1. PbGe5 in C2/m: PET-MAD-S 1.6 (machine-learned potential) volume 25.9 Å³/atom
2. Ti4Hf4CN7 in Amm2: MACE-MPA-0 (machine-learned potential) volume 10.8 Å³/atom
3. zinc-blende AlAs in F-43m: DFT (LDA) volume 22.4 Å³/atom [observed: volume = 22.67 Å³/atom (diffraction)]
4. W3ZrSi5 in Cm: SevenNet-l3i5 (machine-learned potential) volume 15.1 Å³/atom
5. iron(III) tantalate in P2_1/c, under uniaxial strain of +2.4% in the [100] direction: PET-OMat-S (machine-learned potential) volume 11.6 Å³/atom
6. 2H-tungsten disulfide: DFT (LDA) volume 17.1 Å³/atom [observed: volume = 17.68 Å³/atom (diffraction)]
7. cristobalite-type germanium dioxide in P4_12_12, biaxial ε_∥ = -0.8%, (001) plane: DFT (LDA) volume 12.8 Å³/atom [observed: unstrained GeO2 (P42/mnm): volume = 9.20 Å³/atom (diffraction)]
8. Sc2O3 in R3m: DFT (PBEsol) volume 12.1 Å³/atom [observed: Sc2O3 (Ia-3): volume = 11.89 Å³/atom (296 K, diffraction)]
9. ordered PbS0.5Te0.5 in R-3m: PW91 volume 30.7 Å³/atom
10. ordered CuInS1.5Se0.5 in C2, biaxial ε_∥ = -1%, (001) plane: PBE+D3 volume 21.7 Å³/atom
11. ordered Ta0.5Nb0.5Co2 in P-3m1, biaxial ε_∥ = -2%, (0001) plane: MACE-MPA-0 (machine-learned potential) volume 12.6 Å³/atom
12. PbGe2 in P-3m1: LAK volume 31.1 Å³/atom
13. Ta2Nb2CN3 in P3m1, +1% biaxial strain in the (0001) plane: PET-OMat-S (machine-learned potential) volume 11.1 Å³/atom
14. Co3Ni3Sn4TeS3 in Cm: DFT (PBE) volume 16.9 Å³/atom
15. TaNb2C3 in I4/mmm: PET-OMAD-S (machine-learned potential) volume 11.0 Å³/atom
16. Ge4SnC3 in P3m1: DFT (PBE) volume 16.2 Å³/atom